Simulation summary

Nb3ReS6Se2 (Imm2) by LDA -> N(E) within ~0.4 eV of EF 0.421 states/eV per atom
RhPtAgAl (F4̄3m) by HSE06 -> ΔEf -0.33 eV/atom
Hg4LaZn (Pmma) by PET-OMAD-S (machine-learned potential) -> V/N 22.8 Å3/atom
ZnN2 (C2/m), on the lattice of HgN2 by r²SCAN (remark: doubtful) -> theoretical band gap Eg 0.44 eV
LaBi (P4/mmm), in the unit cell of LaSb by N12 -> N(E) within ~0.2 eV of EF 0.603 states/eV per atom, GH 29.00 GPa, VRH-averaged elastic modulus E 77.19 GPa, c11 127.5 GPa, c12 64.65 GPa, c13 45.17 GPa
Mg₂Cu (Fm3̄m) by r²SCAN -> c44 9.20 GPa, Hill-averaged Poisson ratio 0.375, polycrystalline longitudinal sound velocity 4.671 km s⁻¹, speed of sound (shear waves, polycrystal) 2.090 km s⁻¹, Debye temperature from elastic constants 258.0 K
MoCr₄Al (F4̄3m), ε = +1.5% along [110], all other strain components zero by PET-OMAD-S (machine-learned potential) -> strain energy Es 2.688 meV atom⁻¹, stress along the uniaxial loading direction (positive for tension) 4.666 GPa
MnFe3Pt (I4mm) by r²SCAN -> N(E) within ~0.2 eV of EF 0.482 states/eV per atom, electron spin polarization in an energy window around EF -44.77 %, maximum spin magnetic moment on a single atom 3.713 μB
CaAgPb₂ (P4/nmm) by LDA -> lowest optical phonon frequency at Γ (imaginary shown as negative) 22.85 cm-1
PtTa₂S₂Se₄ (P3m1) by r2SCAN+D3(BJ) -> N(E) within ~0.2 eV of EF 0.685 states/eV per atom
NbRu₄Al (F4̄3m) by PET-OMat-S (machine-learned potential) (remark: without LO-TO splitting) -> highest-frequency Γ mode without LO–TO splitting 343 cm-1
Rb₂KNb₃O₉ (P3m1) by HSE06 -> lattice constant a 5.733 Å, cell parameter along the c axis 7.065 Å, ρ_calc 5.224 g/cm^3, mean nearest-neighbour (NN) spacing 2.051 Å, min. Nb–1NN distance 1.864 Å, maximum distance from Nb to its first-shell neighbors 1.868 Å
FeCo2Ga (Fm-3m), at 1.5 GPa by LDA -> net magnetization 1.21 μB/atom; vs experiment: FeCo2Ga (Fm-3m) at ambient pressure: net moment = 1.26 μB/atom
Mn₆Te₅S (R3) by r²SCAN -> net magnetization 0.00 μB/atom
LiZnSeH (R-3m) by GGA-PBEsol -> ΔEf -0.56 eV/atom
In₅Ga₂N₇ (R3m) by r²SCAN -> bulk modulus B0 150 GPa
Sc₅CoGa₄ (P4/mmm), biaxially strained by -3% in the (001) plane by GGA-PBEsol -> lattice constant a 3.106 Å, cell parameter along the c axis 17.84 Å, ρ_calc 5.431 g/cm^3, mean nearest-neighbour (NN) spacing 2.806 Å, min. Ga–1NN distance 2.861 Å, maximum distance from Ga to its first-shell neighbors 3.709 Å
Pd8Cu (I4/mmm) by MACE-MPA-0 (machine-learned potential) -> GH 48.46 GPa, VRH-averaged elastic modulus E 130.7 GPa, c11 231.4 GPa, c12 74.45 GPa, c13 127.1 GPa, c33 173.4 GPa
FeCo₃Pt (P2₁/m), under 12 GPa by r²SCAN -> net magnetization 1.74 μB/atom
Rb2SrCdP2 (P-4m2) by HSE06 -> average electron effective mass 0.17 m0
NbMo₅ (P3̄m1) by GGA-PBEsol (remark: without LO-TO splitting) -> highest-frequency Γ mode without LO–TO splitting 257 cm-1
TaPtS₂Se₂ (Cm) by optB88-vdW -> N(E) within ~0.2 eV of EF 0.580 states/eV per atom
Sc2Mn3Fe (P63/mmc) by HSE06 -> N(E) within ~0.4 eV of EF 0.706 states/eV per atom, electron spin polarization in an energy window around EF -38.55 %, maximum spin magnetic moment on a single atom 4.128 μB
CuMoF₆ (P3) by GGA-PBEsol (remark: doubtful) -> V/N 13.5 Å3/atom